{"formula": "aluminum thiophosphate (AlPS4)", "sg": "I-4, no. 82", "xc": "r2SCAN", "cell volume per atom [Å³/atom]": 22.8, "lab value": "AlPS4 (P222): volume 23.99 Å³/atom (diffraction)"}
{"formula": "MgRh", "sg": "P21", "case": "no spin", "xc": "r2SCAN", "cell volume per atom [Å³/atom]": 15.9, "lab value": "MgRh (Pm-3m): volume 14.88 Å³/atom (diffraction)"}